compound  symmetry  system  functional  remark  result  measured
CsSrBr2Cl  Pm  -  DFT (PBEsol)  -  bulk modulus 17 GPa  -
SrPbHf2O6(100) surface  I-42m  8.6 Å thick layer  DFT (PBEsol)  -  nearest-neighbor distance averaged over all atoms 2.108 angstrom; distance between the top and bottom atomic planes of the slab 7.671 angstrom; closest atom–atom distance 1.929 angstrom  -
Ti2Pt2GeSi  R3m  neutral Ti on the Pt site (next to 1 Ge, 3 Si and 4 Ti), 24-atom host supercell  DFT (LDA)  doubtful: the moment doesn't fit the electron count, so bands are partly filled on this k-mesh  total spin magnetic moment of the cell 3.842 μB; largest on-site spin moment 0.843 μB  -
cubic Pt3Al(111) surface  -  4.5 Å thick layer  DFT (PBEsol)  -  vacuum work function 5.34 eV  -
Zr3TiSe8  Pmm2  sheet, 1 layer  r2SCAN+D3(BJ)  -  formation energy per atom -1.30 eV/atom  -
WSnS4  Pmma  -  PET-OMat-S (machine-learned potential)  doubtful: it includes the strain energy of another functional's geometry  formation energy per atom -0.23 eV/atom  -
lithia (Li2O)  Fm-3m  (111) slab, 16.0 Å thick layer  HSE06@PBE  -  ionization energy 5.22 eV  -
carbon (C)  -  O at a substitutional site in a sheet, 1 in every 32 substituted  DFT (PBE)  -  electron affinity 3.50 eV  -
Ta6SnGe  Pm-3  neutral Ge vacancy, 32-atom host supercell, chemical potentials taken from the elemental phases  PET-OMAD-S (machine-learned potential)  -  ΔEf 4.45 eV  -
chromium(VI) oxide (CrO3)  Ama2  -  r2SCAN+rVV10  -  a-axis lattice constant 5.684 angstrom; unit cell dimension b 8.256 angstrom; lattice constant c 4.683 angstrom  a = 5.743, b = 8.557, c = 4.789 Å (diffraction, on the paper's own axes)
TaRu2Al(110) surface  P4/mmm  6.6 Å thick layer  DFT (PBE)  -  nearest-neighbor distance averaged over all atoms 2.613 angstrom; distance between the top and bottom atomic planes of the slab 4.622 angstrom; closest atom–atom distance 2.545 angstrom  -
zinc-blende cadmium(II) sulfide  -  -  PET-OMat-S (machine-learned potential)  -  bulk modulus 54 GPa  CdS (P63mc): bulk modulus 60.7 GPa